Computed values

LDA run on B4Co2Mn in Immm, spins up-up-down-down finished: volume per atom = 7.3 Å^3/atom
PBEsol run on As3PV12 in Fm-3 finished: heat of formation = -0.56 eV atom⁻¹
PET-OMat-S (machine-learned potential) run on AgCo15Sn4 in P4/mmm finished: volume per atom = 13.0 Å^3/atom
HSE06 run on CLu3P in Cmcm finished: compression modulus = 96 GPa
PET-OMat-S (machine-learned potential) run on AsCs5LiSb in R3m finished: compression modulus = 11 GPa
PBEsol run on CoFe2Pd9 in P4/mmm, +6.75% shear strain between [001] and [100] finished: net magnetization = 0.97 μB/atom
r2SCAN run on TaPt6Pb in Amm2, +1% biaxial strain in the (100) plane finished: lattice parameter a = 7.905 angstrom, b-axis length = 5.760 angstrom, c-axis length = 17.53 angstrom, density = 19.45 g/cm^3, average distance from each atom to its closest neighbor = 2.753 angstrom, distance from platinum to the closest atom in its first coordination shell = 2.700 angstrom
r2SCAN run on Ni4PdSr in P-6m2 finished: net magnetization = 0.42 μB/atom
MACE-MPA-0 (machine-learned potential) run on Nb2Co2GeTi in Pmc21 finished: isotropic shear modulus μ (Hill approximation) = 42.36 GPa, E_Hill = 117.9 GPa, Poisson's ratio (Hill) = 0.392, longitudinal wave speed c_L in a polycrystal = 5.446 km s⁻¹, v_t (polycrystal) = 2.298 km s⁻¹, θ_D from elastic constants = 316.3 K
LDA run on Ir3Ni in R-3m finished: net magnetization = 0.00 μB/atom
vdW-DF run on hexagonal NiO3Sr finished: computed direct band gap = 1.209 eV
PBEsol run on CuRu3Ta8 in P4/mmm finished: compression modulus = 241 GPa
rVV10 run on C10H4F2O2S in Pnma, at 1.5 GPa finished: volume per atom = 10.2 Å^3/atom; vs lab value: C10H4F2O2S (Pnma) at ambient pressure: volume 11.22 Å³/atom (120 K, diffraction)
r2SCAN+rVV10 run on Al3Co2Cu2 in I4mm finished: DOS near E_F (about ±0.2 eV) = 0.424 states/eV per atom, spin polarization near the Fermi level = -17.91 %, maximum site-projected spin moment = 0.882 μB
WC run on CrPt6V in P4/mmm, +1.5% biaxial strain in the (001) plane finished: DOS near E_F (about ±0.2 eV) = 1.006 states/eV per atom, spin polarization near the Fermi level = 51.26 %, maximum site-projected spin moment = 3.260 μB
HSE03 run on GeMg2P4Sn in I-4 finished: computed band gap = 2.11 eV
DD-RSH-CAM run on HfSe2 in Pca2_1 finished: computed band gap = 1.33 eV; vs lab value: HfSe2 (1T): band gap 1.1 eV (indirect)
MACE-MPA-0 (machine-learned potential) run on Cu3SSeTl2 in R3m finished: heat of formation = -0.18 eV atom⁻¹
PBEsol run on AlNbO6Pb2 in Fm-3m, +2.4% uniaxial strain along [110] (remark: doubtful) finished: CBM effective mass = 0.30 m_e
MS2 run on NiPt in Amm2, +0.5% uniaxial strain along [001] finished: DOS near E_F (about ±0.2 eV) = 0.605 states/eV per atom, spin polarization near the Fermi level = -40.80 %, maximum site-projected spin moment = 1.114 μB; vs lab value: unstrained Ni0.5Pt0.5 (alloy, Fm-3m): ordered moment 0.28 μB (for Ni, magnetic diffuse neutron scattering)
LDA run on 2H-Te2W (remark: doubtful) finished: direction-averaged hole mass m_h (harmonic mean) = 0.440 m_e
PBEsol+DMFT run on InMgNiPt in F-43m finished: largest paramagnetic-state d-shell local moment at long times = 0.143 μB, instantaneous d-shell moment (maximum over sites) = 0.926 μB, mass enhancement m*/m = 1.311
evGW0@r2SCAN run on chalcopyrite AgInSe2 in I-42d, +1.6% uniaxial strain along [001] finished: strong optical absorption onset E_onset at 10 μm⁻¹ = 2.109 eV, reflectance R at λ = 589 nm = 25.27 %, refractive index at 589 nm = 2.938, Im(ñ) at 589 nm = 0.467, refractive index at 193 nm = 2.418, Im(ñ) at 193 nm = 1.629; vs lab value: unstrained AgInSe2 (chalcopyrite, I-42d): refractive index 2.62 (at 10600 nm)
mBEEF run on VTe2 in P-6m2 finished: maximum site-projected spin moment = 1.383 μB
PET-OMat-S (machine-learned potential) run on Mg5PbSe4Te2 in P3m1 (remark: without LO-TO splitting) finished: highest optical phonon frequency at Γ = 294 cm^-1
r2SCAN run on MoNi4 in R-3m finished: density = 9.347 g/cm^3, average distance from each atom to its closest neighbor = 2.482 angstrom, lattice parameter a = 2.568 angstrom, c-axis length = 30.87 angstrom, avg. NN distance at the Ni site (12 neighbors) = 2.539 angstrom
PBEsol run on MgPb4SSe4 in I4/m, +0.5% biaxial strain in the (001) plane finished: direction-averaged hole mass m_h (harmonic mean) = 0.178 m_e, E_strain = 0.510 meV atom⁻¹, mean in-plane normal stress in the tension-positive convention = 0.718 GPa
r2SCAN run on Fe2CoPd in I4/mmm finished: net magnetization = 1.94 μB/atom
PBEsol run on Cu3VSe4 in Imm2 finished: volume per atom = 20.0 Å^3/atom
PBEsol run on HfTi2C in Cmmm finished: heat of formation = -0.47 eV atom⁻¹
HSE06 run on C4MoSi2Ti in P3m1 finished: computed band gap = 0.00 eV
HSE06 run on Y3Sc2AlN6 in Pmm2 finished: volume per atom = 12.5 Å^3/atom